{"compound": "monoclinic CrSr2SbO6", "space_group": "C2/m", "method": "DFT (r2SCAN)", "largest spin moment on one atom [μB]": 2.551, "experiment": "CrSr2SbO6 (P-1): ordered moment 2.368 μB (for Cr, 2 K, neutron powder diffraction)"}
{"compound": "BaSrCrTaO6", "space_group": "F-43m", "system": "at 2 GPa", "method": "DFT (PBEsol)", "remark": "not the ground state", "largest spin moment on one atom [μB]": 2.380}
{"compound": "tetragonal CrRb2F5", "space_group": "P4/mmm", "method": "rMGGAC", "largest spin moment on one atom [μB]": 2.842}
{"compound": "rhombohedral Ag3Ni2", "space_group": "R-3m", "method": "rVV10", "remark": "doubtful", "largest spin moment on one atom [μB]": 0.226}